Relaxed structures from a DFT study of interstitial Ni in LaAlO3 (R-3c)

They can include metastable forms and reference structures, such as a clean host or a free molecule. Learned potentials proposed many of the starting structures, and made any amorphous part.

A periodic cell (Al16La16NiO48, charge +2), relaxed in r2SCAN with forces of up to 0.12 eV/Å left:
81
Lattice="-5.3688 3.0997 8.7405 -5.3688 -3.0997 -8.7405 0 -6.1993 8.7405" pbc="T T T"
La -5.368 -3.105 -5.473
O -5.29 -4.585 -3.348
O -4.083 -2.169 -3.275
O -6.786 -2.342 -3.194
Al -5.398 -3.109 -2.225
La -2.33 -1.313 -1.399
La -5.378 -6.197 -1.105
O -6.648 -4.021 -1.072
O -3.956 -3.789 -1.139
La -8.074 -1.557 -1.097
O -5.422 -1.623 -1.002
Ni -4.035 -2.323 -0.011
O -5.314 -7.677 0.992
O -8.097 -3.057 1.031
O -2.647 -3.024 0.977
O -4.137 -5.278 1.102
O -4.113 -0.859 1.117
O -6.799 -0.655 1.099
O -1.424 -0.624 1.05
O -6.856 -5.478 1.2
O -9.487 -0.783 1.17
La -5.738 -3.333 1.379
Al -5.381 -6.249 2.195
Al -8.111 -1.519 2.195
Al -2.672 -1.54 2.202
O -3.96 -6.939 3.19
O -1.28 -2.304 3.17
O -6.635 -7.154 3.27
La -8.154 -4.684 3.334
La -2.699 -4.648 3.268
O -9.361 -2.45 3.27
O -3.982 -2.482 3.256
O -6.715 -2.286 3.279
O -2.78 -0.064 3.325
O -8.146 -0.048 3.343
La -5.387 -0.003 3.278
O -5.497 -4.726 3.382
Al -5.375 -3.101 4.416
Al -0.02 -3.083 4.362
Al -2.681 1.535 4.355
O -2.572 -6.122 5.338
La -5.367 -6.199 5.449
O -7.997 -6.138 5.368
O -1.435 -3.694 5.446
La -8.052 -1.55 5.439
O -5.288 -1.499 5.375
O -6.722 0.739 5.439
O -4.076 0.901 5.448
O -9.48 -3.907 5.523
O -4.111 -3.907 5.529
O -6.788 -3.724 5.498
La -2.696 -1.542 5.454
Al -2.688 -4.598 6.522
Al -5.326 -0.028 6.524
Al -8.049 -4.64 6.56
O -1.21 -5.368 7.514
O -3.953 -0.767 7.549
O -9.288 -5.555 7.649
O -3.929 -5.568 7.619
O -6.629 -5.416 7.557
La -5.375 -3.096 7.636
O -6.643 -0.891 7.614
O -2.754 -3.169 7.724
O -8.144 -3.136 7.716
O -5.345 1.509 7.688
Al -10.694 -6.165 8.747
Al -5.393 -6.164 8.724
Al -8.044 -1.584 8.733
Al -2.744 -1.581 8.713
O -5.296 -4.613 9.744
La -8.069 -4.648 9.823
La -2.689 -4.644 9.823
O -4.149 -2.195 9.81
La -5.368 0.007 9.813
O -6.807 -2.331 9.9
Al -5.39 -3.107 10.899
O -3.961 -3.844 11.935
O -6.651 -4.023 11.96
O -5.44 -1.608 12.088
Al -8.063 -4.646 13.044
La -5.283 -3.063 14.121

A periodic cell (Al16La16NiO48, charge +4), relaxed in r2SCAN with forces of up to 0.18 eV/Å left:
81
Lattice="-5.3688 3.0997 8.7405 -5.3688 -3.0997 -8.7405 0 -6.1993 8.7405" pbc="T T T"
La -5.369 -3.106 -5.478
O -5.356 -4.621 -3.3
O -4.102 -2.229 -3.33
O -6.805 -2.353 -3.173
Al -5.404 -3.118 -2.231
La -2.312 -1.31 -1.402
La -5.39 -6.222 -1.098
O -3.949 -3.77 -1.13
La -8.079 -1.548 -1.105
O -6.626 -3.959 -1.011
O -5.342 -1.598 -1.04
Ni -4.034 -2.329 -0.01
O -5.377 -7.72 1.039
O -4.156 -5.331 1.04
O -2.724 -3.061 1.019
O -6.807 -0.736 1.032
O -1.442 -0.695 0.992
O -8.122 -3.096 1.081
O -4.12 -0.889 1.108
O -6.875 -5.496 1.218
O -9.502 -0.803 1.175
La -5.76 -3.346 1.382
Al -5.384 -6.258 2.194
Al -8.111 -1.528 2.194
Al -2.665 -1.539 2.209
O -3.943 -6.942 3.169
O -1.267 -2.305 3.151
O -6.612 -7.11 3.334
La -8.148 -4.688 3.338
La -2.695 -4.661 3.281
O -9.344 -2.392 3.333
O -3.969 -2.432 3.303
O -6.699 -2.285 3.268
O -8.086 -0.016 3.287
La -5.394 -0.001 3.289
O -2.717 -0.038 3.28
O -5.433 -4.71 3.355
Al -5.379 -3.108 4.418
Al -0.024 -3.085 4.36
Al -2.677 1.528 4.357
O -8.055 -6.172 5.407
La -5.374 -6.198 5.44
O -2.638 -6.147 5.364
O -6.81 -3.79 5.44
O -1.455 -3.751 5.382
La -8.046 -1.554 5.429
O -5.35 -1.54 5.429
O -4.096 0.839 5.385
O -9.496 -3.916 5.539
O -4.125 -3.914 5.547
La -2.701 -1.551 5.454
O -6.74 0.726 5.451
Al -2.685 -4.597 6.524
Al -5.326 -0.028 6.525
Al -8.05 -4.649 6.565
O -6.611 -5.419 7.543
O -1.194 -5.36 7.498
O -3.935 -0.753 7.543
La -5.371 -3.105 7.631
O -5.318 1.539 7.639
O -9.273 -5.5 7.711
O -3.914 -5.523 7.679
O -8.082 -3.104 7.671
O -2.688 -3.134 7.678
O -6.629 -0.828 7.684
Al -10.696 -6.169 8.744
Al -5.396 -6.161 8.725
Al -8.041 -1.597 8.734
Al -2.741 -1.586 8.716
O -4.167 -2.259 9.742
La -8.064 -4.658 9.825
O -5.359 -4.655 9.791
La -2.68 -4.637 9.816
La -5.363 -0.008 9.821
O -6.828 -2.34 9.918
Al -5.386 -3.109 10.894
O -3.939 -3.842 11.916
O -6.627 -3.964 12.021
O -5.379 -1.582 12.047
Al -8.058 -4.649 13.042
La -5.287 -3.071 14.117

A periodic cell (Al16La16NiO48, charge +4, atomic moments summing to 1.8 μB), relaxed in r2SCAN with forces of up to 0.15 eV/Å left:
81
Lattice="-5.3688 3.0997 8.7405 -5.3688 -3.0997 -8.7405 0 -6.1993 8.7405" pbc="T T T"
La -5.365 -3.106 -5.465
Al -8.038 -1.57 -4.372
O -5.312 -4.601 -3.322
O -4.075 -2.197 -3.27
O -6.774 -2.331 -3.172
Al -5.397 -3.125 -2.23
La -2.295 -1.299 -1.411
La -5.381 -6.22 -1.095
O -3.963 -3.784 -1.107
La -8.086 -1.546 -1.1
O -6.638 -3.973 -1.039
O -5.34 -1.62 -0.996
Ni -4.027 -2.326 -0.002
O -5.335 -7.702 1.024
O -2.715 -3.032 0.993
O -1.418 -0.679 1.036
O -4.125 -5.306 1.096
O -8.099 -3.074 1.06
O -4.092 -0.868 1.105
O -6.778 -0.716 1.075
O -6.847 -5.486 1.209
O -9.473 -0.782 1.174
La -5.758 -3.355 1.408
Al -5.376 -6.259 2.204
Al -8.103 -1.528 2.204
Al -2.658 -1.528 2.227
O -3.958 -6.951 3.203
O -1.28 -2.322 3.167
O -6.629 -7.129 3.301
La -8.151 -4.692 3.349
La -2.676 -4.664 3.3
O -3.979 -2.455 3.268
O -9.356 -2.42 3.299
O -6.711 -2.298 3.289
O -2.741 -0.052 3.319
O -8.111 -0.034 3.327
La -5.385 0.007 3.298
O -5.46 -4.721 3.38
Al -5.373 -3.106 4.428
Al -0.016 -3.083 4.369
O -8.02 -6.152 5.392
La -5.379 -6.187 5.437
O -2.595 -6.13 5.357
O -1.426 -3.723 5.436
La -8.039 -1.559 5.44
O -5.313 -1.519 5.412
O -6.712 0.746 5.448
O -4.066 0.863 5.439
O -9.467 -3.899 5.533
O -4.097 -3.902 5.535
O -6.777 -3.765 5.492
La -2.69 -1.548 5.464
Al -2.678 -4.593 6.533
Al -5.321 -0.024 6.533
Al -8.039 -4.647 6.574
O -1.206 -5.365 7.528
O -3.928 -5.547 7.642
O -6.622 -5.438 7.563
La -5.364 -3.099 7.646
O -3.951 -0.771 7.564
O -9.285 -5.522 7.678
O -2.719 -3.15 7.714
O -8.105 -3.124 7.704
O -6.646 -0.837 7.662
O -5.323 1.522 7.677
Al -5.386 -6.146 8.738
Al -8.037 -1.606 8.74
Al -2.735 -1.585 8.725
Al -10.688 -6.167 8.753
La -8.057 -4.653 9.832
O -5.317 -4.628 9.773
La -2.674 -4.63 9.834
O -4.136 -2.229 9.802
La -5.337 -0.007 9.837
O -6.8 -2.313 9.914
Al -5.383 -3.106 10.904
O -3.957 -3.853 11.946
O -6.647 -3.986 11.984
O -5.404 -1.602 12.087
Al -8.05 -4.647 13.051
La -5.272 -3.062 14.13

A periodic cell (Al16La16NiO48), relaxed in r2SCAN with forces of up to 0.12 eV/Å left:
81
Lattice="-5.3688 3.0997 8.7405 -5.3688 -3.0997 -8.7405 0 -6.1993 8.7405" pbc="T T T"
La -5.371 -3.092 -5.442
Al -5.38 -6.175 -4.362
O -5.217 -4.644 -3.253
O -6.785 -2.485 -3.314
O -4.083 -2.183 -3.293
Al -5.371 -3.071 -2.173
La -2.46 -1.363 -1.353
O -3.942 -3.835 -1.157
O -5.655 -1.448 -1.236
La -5.365 -6.175 -1.09
O -6.648 -3.979 -1.06
La -8.073 -1.548 -1.109
Al -5.379 -0.019 -0.024
Ni -3.807 -2.425 0.169
O -5.274 -7.723 1.053
O -6.817 -5.508 1.138
O -4.11 -5.313 1.091
O -8.058 -3.096 1.091
O -9.476 -0.84 1.126
O -6.794 -0.691 1.086
O -1.408 -0.665 1.083
O -4.101 -0.797 1.162
La -5.668 -3.24 1.266
O -2.358 -3.241 1.277
Al -5.375 -6.228 2.188
Al -8.099 -1.526 2.2
Al -2.654 -1.546 2.227
O -3.96 -6.881 3.241
O -6.646 -7.11 3.273
La -8.102 -4.665 3.312
O -5.515 -4.678 3.322
La -2.698 -4.649 3.266
O -9.346 -2.432 3.294
O -3.964 -2.442 3.29
O -6.684 -2.235 3.286
O -1.264 -2.142 3.336
O -8.177 -0.009 3.289
La -5.369 -0.016 3.263
O -2.826 0.006 3.276
Al -5.37 -3.097 4.402
Al -2.678 1.534 4.362
O -2.538 -6.151 5.384
O -9.466 -4.003 5.45
O -5.254 -1.536 5.437
O -6.752 0.681 5.443
O -4.086 0.893 5.448
O -7.919 -6.198 5.458
La -5.382 -6.2 5.466
O -4.098 -3.965 5.48
O -6.785 -3.751 5.475
O -1.407 -3.728 5.467
La -8.055 -1.538 5.475
La -2.681 -1.54 5.457
Al -2.683 -4.604 6.534
Al -5.342 -0.023 6.542
Al -8.05 -4.64 6.566
O -9.322 -5.534 7.645
O -3.956 -5.534 7.62
O -1.259 -5.339 7.595
O -8.209 -3.103 7.637
O -3.949 -0.703 7.602
O -6.654 -5.257 7.674
La -5.369 -3.114 7.657
O -2.791 -3.122 7.672
O -6.629 -0.896 7.652
O -5.409 1.537 7.652
Al -10.719 -6.184 8.748
Al -8.025 -1.595 8.75
Al -2.728 -1.576 8.724
La -8.057 -4.667 9.813
O -5.219 -4.669 9.829
La -2.697 -4.676 9.826
O -6.782 -2.535 9.794
O -4.122 -2.226 9.815
La -5.346 0.007 9.825
Al -5.383 -3.12 10.901
O -6.636 -4.011 11.996
O -3.96 -3.747 12.017
O -5.517 -1.549 12.009
Al -8.054 -4.648 13.052
La -5.324 -3.084 14.155

A periodic cell (Al16La16NiO48, charge +1, atomic moments summing to 1 μB), relaxed in r2SCAN with forces of up to 0.14 eV/Å left:
81
Lattice="-5.3688 3.0997 8.7405 -5.3688 -3.0997 -8.7405 0 -6.1993 8.7405" pbc="T T T"
La -5.383 -3.107 -5.465
O -5.316 -4.578 -3.37
O -4.091 -2.164 -3.282
O -6.797 -2.356 -3.207
Al -5.39 -3.103 -2.213
La -2.362 -1.342 -1.367
O -3.955 -3.886 -1.206
La -5.371 -6.185 -1.099
O -6.645 -4.025 -1.077
La -8.056 -1.554 -1.105
O -5.502 -1.579 -1.059
Ni -4.036 -2.324 -0.013
O -5.317 -7.674 0.988
O -2.569 -3.067 1.034
O -8.07 -3.046 1.019
O -4.142 -5.274 1.097
O -6.811 -0.645 1.097
O -1.425 -0.621 1.053
O -6.858 -5.473 1.205
O -9.496 -0.78 1.18
O -4.116 -0.763 1.183
La -5.706 -3.307 1.344
Al -5.383 -6.244 2.193
Al -8.11 -1.52 2.194
Al -2.68 -1.545 2.189
O -3.954 -6.939 3.183
La -2.7 -4.64 3.249
O -1.273 -2.292 3.183
O -6.632 -7.15 3.272
La -8.135 -4.675 3.318
O -9.35 -2.461 3.276
O -3.979 -2.484 3.259
O -6.702 -2.288 3.258
O -8.149 -0.051 3.348
O -2.755 -0.07 3.347
La -5.381 -0.008 3.268
O -5.488 -4.722 3.378
Al -5.377 -3.102 4.412
Al -0.022 -3.08 4.362
Al -2.679 1.532 4.355
O -2.581 -6.125 5.341
O -7.998 -6.134 5.363
O -1.438 -3.697 5.445
La -8.058 -1.537 5.448
O -5.288 -1.497 5.37
La -2.687 -1.541 5.442
O -4.087 0.912 5.444
La -5.37 -6.21 5.469
O -9.484 -3.9 5.534
O -4.116 -3.909 5.536
O -6.8 -3.719 5.486
O -6.734 0.741 5.46
Al -2.685 -4.603 6.525
Al -5.327 -0.028 6.525
Al -8.048 -4.64 6.564
O -1.21 -5.374 7.513
O -3.943 -0.768 7.54
O -9.289 -5.563 7.649
O -3.926 -5.573 7.622
O -6.627 -5.393 7.555
La -5.38 -3.105 7.641
O -6.628 -0.904 7.62
O -8.125 -3.158 7.734
O -2.751 -3.172 7.73
O -5.368 1.498 7.7
Al -10.699 -6.168 8.744
Al -5.391 -6.178 8.726
Al -8.048 -1.569 8.731
Al -2.738 -1.579 8.715
O -5.313 -4.589 9.724
La -2.698 -4.66 9.817
La -8.057 -4.642 9.818
O -4.147 -2.185 9.811
La -5.382 0.006 9.823
O -6.81 -2.352 9.903
Al -5.39 -3.107 10.895
O -3.954 -3.847 11.925
O -6.639 -4.027 11.972
O -5.44 -1.614 12.096
Al -8.059 -4.646 13.048
La -5.302 -3.073 14.14

A periodic cell (Al16La16NiO48, charge +3, atomic moments summing to 0.9 μB), relaxed in r2SCAN:
81
Lattice="-5.3688 3.0997 8.7405 -5.3688 -3.0997 -8.7405 0 -6.1993 8.7405" pbc="T T T"
La -5.373 -3.105 -5.482
O -5.301 -4.592 -3.343
O -4.085 -2.179 -3.278
O -6.781 -2.329 -3.181
Al -5.4 -3.124 -2.237
La -2.311 -1.296 -1.42
La -5.385 -6.212 -1.106
O -6.643 -3.992 -1.062
O -3.96 -3.793 -1.132
La -8.098 -1.547 -1.107
O -5.358 -1.626 -0.991
Ni -4.034 -2.324 -0.012
O -5.323 -7.69 1.004
O -8.104 -3.067 1.042
O -2.711 -3.021 0.968
O -1.427 -0.655 1.039
O -4.131 -5.293 1.098
O -4.109 -0.855 1.109
O -6.787 -0.692 1.078
O -6.85 -5.48 1.197
O -9.482 -0.781 1.166
La -5.757 -3.351 1.397
Al -5.381 -6.257 2.196
Al -8.113 -1.527 2.194
Al -2.669 -1.523 2.215
O -3.965 -6.943 3.197
O -1.287 -2.318 3.158
O -6.639 -7.144 3.275
La -8.165 -4.687 3.336
La -2.684 -4.663 3.285
O -3.985 -2.469 3.255
O -9.363 -2.431 3.281
O -6.717 -2.289 3.284
O -2.768 -0.056 3.321
O -8.135 -0.038 3.326
La -5.392 0.008 3.286
O -5.49 -4.723 3.375
Al -5.381 -3.105 4.421
Al -0.022 -3.083 4.359
Al -2.679 1.535 4.358
O -2.58 -6.124 5.343
La -5.388 -6.183 5.432
O -8.011 -6.142 5.373
O -1.431 -3.703 5.441
La -8.046 -1.556 5.432
O -5.302 -1.51 5.392
O -6.72 0.741 5.434
O -4.074 0.883 5.437
O -9.474 -3.9 5.521
O -4.105 -3.905 5.521
O -6.785 -3.741 5.496
La -2.697 -1.542 5.459
Al -2.688 -4.59 6.522
Al -5.324 -0.021 6.524
Al -8.048 -4.644 6.561
O -1.218 -5.366 7.52
O -3.937 -5.554 7.62
O -6.631 -5.434 7.556
La -5.37 -3.096 7.634
O -6.65 -0.856 7.64
O -3.957 -0.766 7.554
O -9.295 -5.534 7.657
O -2.745 -3.156 7.714
O -8.131 -3.132 7.704
O -5.333 1.519 7.677
Al -10.695 -6.168 8.746
Al -5.389 -6.14 8.728
Al -8.048 -1.607 8.73
Al -2.742 -1.579 8.713
La -8.067 -4.651 9.824
O -5.308 -4.615 9.754
La -2.684 -4.635 9.823
O -4.142 -2.214 9.802
La -5.34 -0.002 9.826
O -6.806 -2.314 9.902
Al -5.39 -3.104 10.897
O -3.964 -3.847 11.937
O -6.654 -4.005 11.962
O -5.428 -1.606 12.085
Al -8.056 -4.643 13.038
La -5.272 -3.062 14.122

A periodic cell (Al40La40NiO120, charge +2), relaxed in r2SCAN:
201
Lattice="-2.6844 -4.6495 13.1107 8.0532 7.7492 8.7405 -13.4219 1.5498 4.3702" pbc="T T T"
La -5.395 -0.003 3.311
O -2.831 -0.02 3.286
La 0.017 0.008 3.282
O -1.255 2.175 3.268
O 1.432 2.432 3.261
Al -8.05 1.549 4.377
Al -2.687 1.551 4.361
O -2.547 3.118 5.425
La -2.685 -1.543 5.474
O -6.792 0.654 5.477
O -1.43 0.668 5.477
O -9.472 0.914 5.47
O -4.115 0.918 5.45
O 1.257 0.924 5.471
La -5.365 3.103 5.459
La -0.015 3.094 5.455
O 2.833 3.118 5.454
Al -0.008 -0.004 6.547
Al 2.67 4.628 6.523
Al -10.737 0.005 6.564
Al -5.375 0.004 6.555
O -6.638 -0.913 7.644
O -1.265 -0.925 7.633
O -9.322 -0.67 7.633
O -3.944 -0.658 7.616
La -8.055 1.546 7.648
La -2.7 1.542 7.635
O -3.947 3.734 7.639
O -6.628 3.995 7.633
O -1.27 3.965 7.61
O 4.104 3.97 7.623
O -10.873 1.531 7.684
O -5.512 1.538 7.663
O -0.139 1.513 7.678
O -9.305 3.732 7.659
O 1.409 3.728 7.674
O 2.64 6.133 7.738
Al -8.057 -1.545 8.744
Al -2.686 -1.534 8.733
Al -10.733 3.099 8.748
Al -5.37 3.1 8.732
Al -0.057 3.062 8.722
Ni 4.027 5.424 8.74
O 5.415 4.714 9.742
O -1.41 -2.421 9.847
O -4.103 -2.152 9.829
O -13.3 0.025 9.782
La -10.735 0.001 9.828
O -7.921 0.021 9.812
La -5.378 0.02 9.824
O -2.543 0.014 9.808
La -0.011 -0.019 9.835
O -1.448 2.442 9.824
O -6.799 2.472 9.83
La -2.679 4.64 9.827
O 0.014 4.649 9.834
La -8.025 4.652 9.799
O -5.228 4.658 9.804
O 1.26 7.083 9.843
O 6.647 7.12 9.805
O -9.484 2.217 9.867
O -4.12 2.214 9.855
O 1.228 2.214 9.892
O -1.425 6.88 9.862
O 3.951 6.878 9.858
La 2.327 4.41 10.135
Al -5.363 -3.034 10.902
Al -2.699 1.54 10.917
Al -8.059 1.555 10.925
Al -5.313 6.173 10.898
Al -0.053 6.225 10.952
Al 5.385 6.22 10.956
O -3.91 -3.765 11.958
O -5.493 -1.556 12.045
O -0.139 -1.565 12.042
La -13.394 -1.537 11.996
La -8.054 -1.537 12.011
La -2.67 -1.531 12.012
O -9.315 0.636 12.023
O -3.951 0.641 12.016
O 1.419 0.601 12.02
O -12.002 0.86 11.984
O -6.636 0.892 11.993
O -1.272 0.87 12.003
La -10.756 3.072 12.022
O -8.197 3.097 12.037
La -5.359 3.097 12.008
O -2.807 3.077 12.046
O -6.626 5.315 12.007
O -1.284 5.3 12.046
O 4.08 5.269 12.014
O -3.941 5.518 11.988
O 1.369 5.515 12.047
O -5.38 7.749 12.016
O -0.138 7.74 12.046
La -2.686 7.756 12.021
O -10.854 -1.587 12.054
O 2.507 3.044 12.099
La -0.113 3.052 12.107
Al -10.733 -0.011 13.113
Al -5.372 0.011 13.106
Al 0.004 -0.016 13.116
Al -8.041 4.608 13.106
Al -2.699 4.655 13.119
Al 2.678 4.648 13.176
La -10.744 -3.097 14.211
O -7.908 -3.098 14.183
La -5.348 -3.073 14.197
O -2.543 -3.062 14.171
O -9.468 -0.892 14.227
O -4.103 -0.861 14.236
O -12.153 -0.641 14.204
O -6.789 -0.636 14.197
O -1.417 -0.626 14.217
La -8.053 1.536 14.208
La -2.71 1.535 14.224
La 2.682 1.535 14.2
O -10.612 1.556 14.175
O -5.251 1.586 14.166
O 0.137 1.567 14.178
O -6.805 3.818 14.242
O -1.434 3.756 14.235
O 3.945 3.761 14.228
O -9.497 4.003 14.223
O -4.119 4.023 14.201
O 1.25 4.028 14.239
La -5.342 6.211 14.191
O -2.575 6.218 14.19
La -0.021 6.203 14.224
O 2.823 6.216 14.189
O -4.097 8.432 14.239
Al -8.045 -1.555 15.295
Al -13.405 -1.541 15.303
Al -2.675 -1.546 15.302
Al -10.741 3.033 15.319
Al -5.375 3.108 15.294
Al -0.002 3.099 15.314
O -6.641 7.048 16.317
O -9.305 -2.473 16.39
O -14.655 -2.443 16.396
O -11.984 -2.214 16.365
O -6.62 -2.217 16.353
La -10.726 -0.02 16.396
O -8.183 -0.02 16.408
La -5.371 -0.001 16.389
O -2.805 -0.025 16.437
La 0.003 -0.008 16.377
O -6.635 2.181 16.37
O -1.252 2.168 16.395
O -9.318 2.421 16.373
O -3.944 2.422 16.356
O 1.427 2.437 16.362
La -8.06 4.634 16.408
O -5.5 4.623 16.424
O -0.151 4.625 16.433
O 5.234 4.631 16.413
La -2.692 4.65 16.397
La 2.69 4.664 16.39
O -3.956 6.834 16.383
Al 2.693 1.551 17.415
Al -16.047 -3.063 17.498
Al -8.047 1.544 17.476
Al -2.678 1.552 17.488
Al -5.372 6.196 17.472
O -7.899 3.123 18.527
O -2.551 3.125 18.536
O 2.864 3.155 18.491
La -13.405 -1.545 18.583
O -10.592 -1.539 18.557
O -12.16 0.657 18.604
O -6.781 0.669 18.586
O -1.409 0.701 18.643
O -9.466 0.912 18.577
O -4.095 0.914 18.576
O 1.292 0.929 18.576
La -5.357 3.097 18.563
La 0.008 3.111 18.554
O -4.108 5.326 18.604
O 1.267 5.327 18.587
O -6.799 5.581 18.565
O -1.417 5.568 18.59
Al -8.049 4.649 19.647
Al -10.729 -0.005 19.665
Al -5.367 -0.005 19.656
Al -2.677 4.641 19.665
La 3.043 1.789 20.457
La -8.028 1.547 20.737
O -9.301 3.721 20.722
O 1.446 3.745 20.738
O -1.247 3.93 20.718
O -6.617 3.993 20.727
O -10.874 1.532 20.771
O -5.475 1.529 20.771
La -2.709 1.538 20.769
O -3.931 3.725 20.759
Al -5.352 3.093 21.841
Al -0.01 3.141 21.854
O -9.419 2.234 22.914
O -6.767 2.448 22.915
La -7.937 4.697 22.855
O -5.243 4.672 22.914

A periodic cell (Al40La40NiO120), relaxed in r2SCAN:
201
Lattice="-2.6844 -4.6495 13.1107 8.0532 7.7492 8.7405 -13.4219 1.5498 4.3702" pbc="T T T"
O -2.822 0.002 3.3
La 0.012 0.009 3.292
O -1.261 2.188 3.279
O 1.416 2.458 3.27
Al -8.054 1.548 4.37
Al -2.682 1.547 4.371
Al -13.391 1.558 4.384
O -2.542 3.096 5.449
La -2.68 -1.547 5.47
O -6.793 0.645 5.467
O -1.416 0.64 5.473
O -9.47 0.91 5.465
O -4.108 0.908 5.462
O 1.263 0.914 5.463
O -7.904 3.1 5.46
La -5.372 3.093 5.458
La -0.003 3.099 5.455
O 2.825 3.107 5.455
Al -2.692 4.641 6.545
Al -10.732 0.006 6.564
Al -5.374 0.001 6.552
Al 0.006 0.002 6.564
Al 2.674 4.674 6.556
O -6.638 -0.905 7.644
O -1.266 -0.911 7.65
O -9.315 -0.636 7.647
O -3.952 -0.642 7.642
O -5.523 1.548 7.648
La -2.694 1.548 7.638
O -3.955 3.737 7.645
O 4.105 3.903 7.58
O -6.634 4.005 7.641
O -1.285 3.985 7.625
O -0.155 1.545 7.653
O -10.881 1.553 7.659
La -8.055 1.556 7.65
O -9.317 3.742 7.65
O 1.394 3.763 7.665
Al -8.058 -1.543 8.739
Al -2.688 -1.541 8.739
Al -10.738 3.106 8.744
Al -5.373 3.1 8.738
Al -0.051 3.08 8.721
Ni 4.275 5.314 8.912
O -1.418 -2.449 9.832
O -4.104 -2.167 9.834
La -10.732 0.011 9.841
O -7.906 0.008 9.829
La -5.379 0.011 9.828
O -2.533 -0.001 9.828
La -0.005 -0.005 9.833
O -9.475 2.203 9.845
O -4.113 2.188 9.834
O -1.44 2.433 9.818
O -6.791 2.457 9.828
La -8.059 4.65 9.839
O -5.221 4.646 9.827
La -2.684 4.643 9.828
O 0.014 4.64 9.846
O -1.438 6.864 9.846
O 1.247 7.073 9.827
O 6.655 7.087 9.836
O -13.239 -0.008 9.866
O 1.248 2.213 9.853
O 3.944 6.946 9.908
La 2.391 4.516 10.006
Al -5.376 -3.048 10.901
Al -8.051 1.547 10.928
Al -2.693 1.54 10.917
Al -5.337 6.18 10.915
Al -0.05 6.222 10.94
Al 5.408 6.203 10.984
O -3.945 -3.76 11.992
La -8.056 -1.553 12.023
O -0.154 -1.55 12.018
La -13.412 -1.541 12.009
O -10.916 -1.532 12.005
O -5.518 -1.549 12.014
La -2.682 -1.549 12.017
O -9.317 0.638 12.021
O -3.947 0.638 12.015
O 1.416 0.627 12.015
O -12.002 0.928 12.032
O -6.624 0.903 12.016
O -1.27 0.897 12.014
La -10.725 3.121 12.019
O -8.19 3.076 12.019
La -5.364 3.087 12.02
O -2.818 3.092 12.015
O -6.622 5.297 12.022
O -1.28 5.307 12.04
O 4.101 5.295 12.039
O -3.939 5.538 12.006
O 1.383 5.54 12.035
La 2.689 7.745 12.011
O -5.418 7.754 12.004
La -2.693 7.757 12.02
O -0.154 7.754 12.02
La -0.067 3.072 12.067
O 2.516 3.07 12.059
Al -10.744 0.006 13.11
Al -5.364 -0.012 13.11
Al -0.001 -0.011 13.11
Al -8.013 4.59 13.124
Al -2.688 4.65 13.113
Al 2.685 4.648 13.142
O -7.922 -3.097 14.194
La -5.384 -3.123 14.203
O -2.532 -3.1 14.195
O -9.483 -0.909 14.203
O -4.105 -0.933 14.188
O -6.792 -0.651 14.197
O -12.161 -0.642 14.203
O -1.422 -0.644 14.2
O -10.595 1.547 14.206
La -8.056 1.53 14.2
O -5.185 1.517 14.22
La -2.694 1.537 14.212
La 2.681 1.54 14.194
O 0.149 1.553 14.189
O -6.764 3.645 14.164
O -1.421 3.736 14.2
O 3.948 3.742 14.213
O -9.465 3.979 14.214
O -4.097 3.994 14.197
O 1.259 4.014 14.213
La -5.335 6.202 14.208
O -2.54 6.199 14.214
La -0.006 6.203 14.211
O 2.827 6.202 14.203
O -4.085 8.41 14.216
O -7.709 6.049 14.401
Al -8.058 -1.559 15.291
Al -2.692 -1.555 15.287
Al -13.416 -1.544 15.299
Al -10.734 3.067 15.307
Al -5.367 3.086 15.291
Al -0.003 3.101 15.299
O -9.319 -2.461 16.39
O -14.678 -2.44 16.394
O -12 -2.19 16.386
O -6.635 -2.208 16.375
La -10.735 -0.009 16.389
O -8.206 -0.012 16.388
La -5.376 -0.016 16.379
O -2.861 0.005 16.362
La -0.011 -0.007 16.393
O -6.629 2.179 16.392
O -1.269 2.19 16.381
O -9.323 2.438 16.395
O -3.949 2.475 16.398
O 1.416 2.453 16.366
La -8.056 4.635 16.395
O 5.212 4.643 16.399
O -5.539 4.659 16.369
La -2.689 4.653 16.39
O -0.164 4.656 16.383
La 2.679 4.658 16.383
O -3.944 6.845 16.397
O -6.615 7.168 16.463
Al 2.681 1.551 17.42
Al -8.052 1.54 17.48
Al -2.69 1.543 17.472
Al -5.366 6.204 17.489
O -1.431 0.6 18.522
O 2.855 3.149 18.498
La -13.418 -1.551 18.578
O -12.16 0.639 18.573
O -6.795 0.631 18.573
O -9.474 0.904 18.571
O -4.112 0.904 18.562
O 1.277 0.922 18.557
O -7.889 3.091 18.572
La -5.372 3.097 18.564
O -2.525 3.089 18.585
La -0.021 3.107 18.57
O -4.107 5.271 18.56
O 1.263 5.312 18.562
O -6.786 5.557 18.583
O -1.426 5.56 18.57
Al -10.738 -0.001 19.665
Al -8.055 4.645 19.657
Al -2.691 4.657 19.667
La 2.905 1.738 20.493
O -0.298 1.648 20.619
La -8.049 1.545 20.745
O -5.52 1.547 20.748
La -2.709 1.553 20.739
O -9.317 3.729 20.732
O 1.41 3.766 20.73
O -10.894 1.545 20.751
O -3.96 3.75 20.759
O -6.638 4.01 20.761
O -1.289 4.062 20.785
Al -5.368 3.097 21.846
Al -0.017 3.089 21.829
O -9.442 2.208 22.91
O -6.78 2.444 22.924
La -2.68 4.648 22.937
La -7.98 4.676 22.889
O -5.236 4.655 22.943
